Calculated properties

Calculations on the (010) surface of Ta2NbC3 [No. 71] with r2SCAN meta-GGA yield a vacuum work function of 3.59 eV.
With r2SCAN meta-GGA, we obtain for the (211) surface of Mn3FeGe2 [Amm2] a γ_surf of 1.19 J/m^2.
Calculations on NaCu7Sb8F48 [No. 225] with r2SCAN meta-GGA yield a G of 15 GPa and a Young's modulus (Y) of 41 GPa.
With r2SCAN+U+rVV10, we obtain for the (112) surface of double perovskite Sr2MgTeO6 [No. 87] a γ_surf of 1.63 J/m^2.
With the study of adsorption in HSE06 (starting from r2SCAN+rVV10's structures), we obtain for the (100) surface of olivine-type Ca2SnS4 a HSE06 adsorption energy of H of 0.83 eV.
Calculations on CaZn2F6 [No. 62] with r2SCAN meta-GGA yield a G of 35 GPa and a Young's modulus (Y) of 93 GPa.
With r2SCAN+U, we obtain for Mg7NiO8 [No. 123] a highest magnetic moment on any atom of 1.66 μB, a saturation magnetisation μ_0M_s of 0.00 T and a ferromagnetic stabilization energy relative to the lowest competing magnetic order of -94 meV per magnetic atom.
Calculations on KGd(CO3)2 [No. 15] (gap: HSE06, wavelength: 589, thickness: 500) with r2SCAN+rVV10 with independent particles and HSE06's gap yield a spread in the absorption edge across light polarizations of 0.07 eV, an α at λ = 589 nm of 0.00 per μm, a theoretical maximum solar cell efficiency for a film 500 nm thick of 0.0 %, an IPA optical dielectric constant of 2.72 and a νd of 63.0.
Calculations on Ca3(BO3)As [P63/mmc] with r2SCAN+rVV10 yield a G of 50 GPa and a Young's modulus (Y) of 122 GPa.
With r2SCAN meta-GGA, we obtain for Nb4MoC4 [No. 87] an atomic volume of 12.1 Å³/atom.
With the study of doping limits (r2SCAN, against HSE06's band edges), we obtain for anatase (TiO2) an n-type doping limit below the conduction band minimum of -0.938 eV and a p-type Fermi-level pinning energy above the valence-band maximum of 1.74 eV.
With a search for hops corrected in HSE06 (with a learned potential, which alone relaxed some or all structures), we obtain for scheelite-type YAsO4 [I41/a] (ion: Cu, by: interstitial, directions: 1) a HSE06 migration barrier of interstitial Cu along the lowest-energy path of 1.535 eV.
With the study of adsorption in HSE06+D4 (starting from r2SCAN's structures), we obtain for the (100) surface of Mg6GeO8 [No. 225] a H2O adsorption energy (HSE06+D4) of -1.90 eV, a NH3 adsorption energy (HSE06+D4) of -1.69 eV and a HSE06+D4 adsorption energy difference (H2O minus NH3) of -0.21 eV.
Calculations on stannite-type Cu2CdGeTe4 with r2SCAN meta-GGA yield a G of 23 GPa and a Young's modulus (Y) of 59 GPa.
With HSE06+D3, we obtain for MoTe2 [No. 194] a magnetic moment per atom of 0.00 μB per atom.
Calculations on the (201) surface of Pd5Zn2As [No. 55] with r2SCAN meta-GGA yield a vacuum work function of 4.85 eV.
With HSE06 hybrid DFT, we obtain for Ho2HgO4 [No. 12] (remark: 4f levels left out) a computed smallest direct band-gap energy Eg,dir of 3.77 eV and a computed band gap including spin-orbit coupling of 3.68 eV.
With HSE06 hybrid DFT, we obtain for Sb(NS2)8(AsF6)7F6 [No. 12] a computed band gap Eg of 3.35 eV.
With r2SCAN+rVV10, we obtain for Ba3MoO6 [R-3] a vertical energy gap from the conduction band edge to the next band up of 0.25 eV, a minimum energy spacing between the highest and second-highest valence bands near the band edge of 0.00 eV, a smallest principal effective mass of holes of 7.03 m₀, a highest hole effective mass in any crystal direction of 9.97 m₀, an absolute VBM offset between spin channels of 0.00 eV and an energy separation between the highest and second-highest valence bands at the VBM k-point of 0.11 eV.
Experimentally, SiO2 (hexagonal, P3121) has a band gap of 8.9 eV (direct). Calculations on keatite (SiO2) with DD-r2SCANH yield a computed band gap Eg of 10.40 eV.
With r2SCAN+rVV10, we obtain for Cs2MgBr4 [No. 62] an atomic volume of 38.2 Å³/atom.
With r2SCAN meta-GGA, we obtain for Mg3TeO6 [No. 148] a magnetic moment per atom of 0.00 μB per atom.
With G0W0 from r2SCAN, with the vacuum from r2SCAN, we obtain for the (201) surface of Tb3NbO7 [No. 63] (remark: a learned potential puts a cut that couldn't be used 0.23 J/m² lower; the crystal distorts in a learned potential; 4f levels left out) a one-shot GW electron affinity at the most stable facet of 3.15 eV and an ionisation potential of the most stable crystal face from one-shot GW of 7.98 eV.
With r2SCAN meta-GGA, we obtain for Y2SiP [Cmcm] a magnetic moment per atom of 0.00 μB per atom.
Calculations on Ag8Sn3 [P21/m] with r2SCAN meta-GGA yield a magnetic moment per atom of 0.00 μB per atom.
With r2SCAN meta-GGA, we obtain for the (131) surface of La6P5 [C2/m] (remark: on (131), N next to La, H to La and P) a r2SCAN activation energy for dissociation of adsorbed NH3 of 0.85 eV, a r2SCAN NH3(g) dissociative chemisorption barrier of 0.08 eV and an energy of the NH3 dissociation transition state with the r2SCAN functional of 0.081 eV.
Calculations on a F interstitial (F_i) in ScNi4Ge2 [No. 136] with r2SCAN meta-GGA yield a binding energy (BE) of one additional F atom of 1.85 eV, a relaxation volume of one F interstitial of 8.4 Å³ and a change in total magnetization of the cell upon insertion of one F atom of 0.00 μB.
Calculations on the (010) surface of BaAs2 [Pc] with r2SCAN+rVV10 yield an ionization potential (IP) of 4.25 eV.
With r2SCAN meta-GGA, we obtain for In31AsN32 [No. 221] an atomic volume of 12.6 Å³/atom.
In the lab, ZnSe (F-43m) shows a volume of 22.76 Å³/atom (diffraction). With r2SCAN+rVV10, we obtain for sphalerite ZnSe an atomic volume of 22.5 Å³/atom.
With r2SCAN meta-GGA, we obtain for the (201) surface of Ho4SiTe3 [No. 65] (remark: on (201), with the saddle 0.03 eV below the gas) a r2SCAN NH3(g) dissociative chemisorption barrier of 0.00 eV.
Experimentally, Sc5Pb3 (P63/mcm) has a formation enthalpy of -490.4 kJ/mol, or -0.6353 eV/atom (high-temperature direct synthesis calorimetry). Calculations on Sc5Pb3 [No. 193] (ISPIN = 1) with r2SCAN+rVV10 yield an E_form of -0.61 eV atom⁻¹.